Simulation summary

rhombohedral boron carbide; MS2; atomic volume: 7 Å3/atom
C14 HfAl₂; MS2; atomic volume: 17 Å3/atom
β-sodium ferrite; PBE+D3; atomic volume: 13 Å3/atom; vs measured: volume = 13.60 Å³/atom (diffraction)
B20 iron germanide [P2₁3, no. 198]; AM05; atomic volume: 12 Å3/atom; vs measured: volume = 12.89 Å³/atom (diffraction)
rock-salt titanium monocarbide [Fm3̄m, no. 225]; DFT-PBEsol; atomic volume: 10 Å3/atom; vs measured: volume = 10.13 Å³/atom (diffraction)
Ti₂CS MAX phase; rVV10; atomic volume: 13 Å3/atom; vs measured: volume = 12.49 Å³/atom (diffraction)
mixed-valence perovskite CsAuCl₃; SCAN; atomic volume: 30 Å3/atom; vs measured: volume = 30.49 Å³/atom (diffraction)
KSbSe₂ [P1̄, no. 2]; BEEF-vdW; atomic volume: 35 Å3/atom; vs measured: volume = 30.48 Å³/atom (diffraction)
Pd2ZrSn [Fm-3m]; DFT-r2SCAN; atomic volume: 18 Å3/atom
L21 Ru₂MnGa; revTPSS; atomic volume: 13 Å3/atom
Ni3Sn-type LaAl3 [P63/mmc]; SCAN; atomic volume: 22 Å3/atom
K2Mo3O10 [C2/c]; PBE0; atomic volume: 17 Å3/atom; vs measured: volume = 16.02 Å³/atom (diffraction)